DFT results

Task: estimate the LDA result for B2 TiFe.
Answer: elastic constant C44 76.09 GPa, Poisson's ratio (Hill average) 0.303, longitudinal speed of sound in a polycrystal 7.126 km/s, transverse speed of sound in a polycrystal 3.788 km/s and elastic Debye temperature 550.1 K
Measurements on it find a C44 of 74.9 GPa (B2 (CsCl type), ultrasonic resonance and velocity) and a Debye temperature of 529 K (CsCl type, Mossbauer lattice temperature from 78-295 K slope, bare Fe atom mass assumed, 57Fe Mossbauer recoil-free fraction).

Q: What does PET-OMAD-S (machine-learned potential) give for BV₂ (P-3m1)?
A: The elastic constant C44 is 50.35 GPa, the Poisson's ratio (Hill average) is 0.368, the longitudinal speed of sound in a polycrystal is 6.862 km/s, the transverse speed of sound in a polycrystal is 3.138 km/s and the elastic Debye temperature is 472.2 K.

Task: estimate the PBEsol result for Li₃Au intermetallic (Fm-3m).
Answer: elastic constant C44 28.30 GPa and Poisson's ratio (Hill average) 0.368

Q: What does PBEsol give for cadmium lead tin selenide (CdPbSnSe₃) (P3m1)?
A: The elastic constant C44 is 29.92 GPa, the Poisson's ratio (Hill average) is 0.323, the longitudinal speed of sound in a polycrystal is 3.558 km/s, the transverse speed of sound in a polycrystal is 1.820 km/s and the elastic Debye temperature is 205.8 K.

Task: estimate the BLYP result for face-centered cubic palladium.
Answer: elastic constant C44 42.10 GPa, Drude plasma energy (mean over directions) 6.562 eV, resistivity times mean free path, ρλ (mean over directions) 4.742 10⁻¹⁶ Ω m², Poisson's ratio (Hill average) 0.403, longitudinal speed of sound in a polycrystal 3.976 km/s and transverse speed of sound in a polycrystal 1.600 km/s
Experimentally, Pd (Fm-3m) has a C44 of 71.73 GPa (fcc, single crystal, 300 K, adiabatic), a plasma energy of 5.5 eV, a Poisson's ratio of 0.39 (fcc), a longitudinal speed of sound of 4540 m/s (fcc, 293 K) and a transverse speed of sound of 1900 m/s (fcc).

Task: estimate the PET-OMAD-S (machine-learned potential) result for Ge₃C (P-4m2).
Answer: elastic constant C44 78.38 GPa, Poisson's ratio (Hill average) 0.265, Vickers hardness (empirical estimate) 8.673 GPa, longitudinal speed of sound in a polycrystal 5.625 km/s, transverse speed of sound in a polycrystal 3.179 km/s and elastic Debye temperature 411.1 K

Task: estimate the PET-OMat-S (machine-learned potential) result for Ta₃Al₅ intermetallic (P4/mmm).
Answer: elastic constant C44 85.18 GPa and Poisson's ratio (Hill average) 0.297

Q: What does PET-OMat-S (machine-learned potential) give for CaCAs₂ (R-3m)?
A: The elastic constant C44 is 2.53 GPa, the Poisson's ratio (Hill average) is 0.416, the longitudinal speed of sound in a polycrystal is 3.474 km/s, the transverse speed of sound in a polycrystal is 1.318 km/s and the elastic Debye temperature is 141.8 K.

Q: What does PET-OMAD-S (machine-learned potential) give for cadmium aluminum gallium sulfide (CdAlGaS₄) (I-4)?
A: The elastic constant C44 is 32.30 GPa, the highest zone-centre vibration of the computed cell is 439.1 cm⁻¹, the energy of mixing from CdGa2S4 and CdAl2S4 in the I-4 structure is -0.427 meV/atom, the Poisson's ratio (Hill average) is 0.262, the longitudinal speed of sound in a polycrystal is 4.462 km/s and the transverse speed of sound in a polycrystal is 2.533 km/s.

Task: estimate the PET-MAD-S 1.6 (machine-learned potential) result for MgGeN₂ (magnesium germanium nitride) (R3m).
Answer: elastic constant C44 64.25 GPa, Poisson's ratio (Hill average) 0.251, longitudinal speed of sound in a polycrystal 7.491 km/s, transverse speed of sound in a polycrystal 4.321 km/s and elastic Debye temperature 624.9 K

Q: What does PET-OMAD-S (machine-learned potential) give for magnesium mercury telluride (MgHg₂Te₃) (I-4m2)?
A: The elastic constant C44 is 11.54 GPa, the Poisson's ratio (Hill average) is 0.396, the longitudinal speed of sound in a polycrystal is 2.688 km/s, the transverse speed of sound in a polycrystal is 1.115 km/s and the elastic Debye temperature is 115.8 K.

Task: estimate the PET-MAD-S 1.6 (machine-learned potential) result for TiHfCN (P3m1).
Answer: elastic constant C44 100.3 GPa, Poisson's ratio (Hill average) 0.250, longitudinal speed of sound in a polycrystal 6.646 km/s, transverse speed of sound in a polycrystal 3.838 km/s and elastic Debye temperature 571.0 K
When TiHfCN (alloy, Fm-3m) is measured, the Poisson's ratio is 0.21 (sound velocity).